Simulation summary

CaN₃ScTa (P3m1, trigonal); r2SCAN+rVV10; average volume per atom 11.8 Å^3/atom
BaIr2B2 (I4/mmm); r2SCAN+rVV10; average volume per atom 17.5 Å^3/atom
Mg2Os(CN)6 (Immm); r2SCAN+rVV10; average volume per atom 23.4 Å^3/atom
Mg2Zn3Si (P63/mmc); r2SCAN meta-GGA; average volume per atom 16.3 Å^3/atom
cesium niobate (Amm2, orthorhombic); r2SCAN+rVV10; average volume per atom 16.9 Å^3/atom [lab value: CsNbO3 (P21/c): volume = 18.67 Å³/atom (diffraction)]
Li₅Si₂ (R3̄m, rhombohedral); r2SCAN+rVV10; average volume per atom 14.2 Å^3/atom
AsLiPb (P6₃mc, hexagonal); r2SCAN meta-GGA; average volume per atom 29.9 Å^3/atom
Au₄Si (I4̄2m, tetragonal); r2SCAN meta-GGA; average volume per atom 18.0 Å^3/atom
antifluorite copper(I) telluride; HSE06 hybrid DFT; average volume per atom 19.7 Å^3/atom
PbSnO3 (R3c); DFT (PBEsol); average volume per atom 13.6 Å^3/atom [lab value: PbSnO3 (Fd-3m): volume = 15.39 Å³/atom (diffraction)]
ThIr2Zn3 (P6/mmm); r2SCAN meta-GGA; average volume per atom 17.3 Å^3/atom
GeNbNi (Pnma, orthorhombic); r2SCAN meta-GGA; average volume per atom 14.1 Å^3/atom
B₂MoTi₃ (Amm2, orthorhombic); r2SCAN meta-GGA; average volume per atom 12.4 Å^3/atom
AuBa₂Pb₂Y (P4̄m2, tetragonal); DFT (PBE); average volume per atom 34.9 Å^3/atom
PbZr₃ (Cmcm, orthorhombic); r2SCAN meta-GGA; average volume per atom 22.9 Å^3/atom
BeAl2O4 (Pnma); r2SCAN meta-GGA; average volume per atom 8.1 Å^3/atom [lab value: volume = 8.14 Å³/atom (diffraction)]